{"formula": "Ag2HgSnS2TeSe", "sg": "Cm", "xc": "HSE", "mean atomic volume [Å^3/atom]": 27.9}
{"formula": "orthorhombic NiAu2Zn", "sg": "Pmmm", "xc": "DFT-LDA", "density of states within about 0.2 eV of the Fermi energy [states/eV per atom]": 0.502, "average vF [10⁵ m/s]": 5.896}
{"formula": "tetragonal SrSn2S3", "sg": "I4/mmm", "xc": "DFT-LDA", "formation energy [eV/atom]": -1.11}
{"formula": "Bi3AsS3Te3", "sg": "Pm", "xc": "MS-B86bl", "me* [mₑ]": 0.24}
{"formula": "MgHg6Se5Te2", "sg": "R3m", "case": "-2.4% biaxial strain in the (0001) plane", "xc": "PET-OMAD-S+D3(BJ) (machine-learned potential)", "remark": "without LO-TO splitting", "highest-frequency Γ mode without LO–TO splitting [cm⁻¹]": 322}
{"formula": "monoclinic MgCd2HgTe4", "sg": "Pm", "xc": "GGA-PBEsol", "B0 [GPa]": 40}
{"formula": "rhombohedral Co4Sb4TeSe3", "sg": "R3", "xc": "GGA-PBEsol", "mean atomic volume [Å^3/atom]": 18.0}
{"formula": "orthorhombic Nb2CN", "sg": "Pmma", "xc": "HSEsol", "calculated band gap [eV]": 0.00}
{"formula": "hexagonal PdNiP", "sg": "P-62m", "xc": "r²SCAN", "mean atomic volume [Å^3/atom]": 12.5}
{"formula": "SnSi2CGe2", "sg": "I-4m2", "xc": "GGA-PBEsol", "length of lattice vector a [angstrom]": 3.692, "unit-cell parameter c [angstrom]": 16.60, "ρ [g/cm3]": 4.876, "avg. NN distance rNN [angstrom]": 2.242}
{"formula": "monoclinic TaMoIr10", "sg": "C2/m", "xc": "PET-OMat-S (machine-learned potential)", "polycrystalline transverse sound velocity [km s⁻¹]": 3.072, "Debye temperature ΘD from the average sound velocity [K]": 413.5}
{"formula": "YSbO4", "sg": "I41/a", "xc": "AM05", "calculated band gap [eV]": 2.73}
{"formula": "trigonal HfPtSSe3", "sg": "P3m1", "xc": "optB88-vdW", "mean atomic volume [Å^3/atom]": 23.3}
{"formula": "trigonal CaGa2Si2", "sg": "P-3m1", "xc": "PET-OMat-S (machine-learned potential)", "stiffness matrix element C44 [GPa]": 20.08, "Poisson's ratio (Hill)": 0.295, "longitudinal acoustic velocity (polycrystalline average) [km s⁻¹]": 4.837, "polycrystalline transverse sound velocity [km s⁻¹]": 2.609, "Debye temperature ΘD from the average sound velocity [K]": 312.1}
{"formula": "tetragonal MnCo2Al3", "sg": "P4/mmm", "xc": "DFT-LDA", "density of states within about 0.2 eV of the Fermi energy [states/eV per atom]": 0.534, "spin polarization near the Fermi level [%]": -26.96, "largest local spin magnetic moment μ_spin [μB]": 1.805}
{"formula": "VCl3", "sg": "R-3c", "measured": "VCl3 (R-3): volume 22.62 Å³/atom (diffraction)", "xc": "DFT-LDA", "mean atomic volume [Å^3/atom]": 19.0}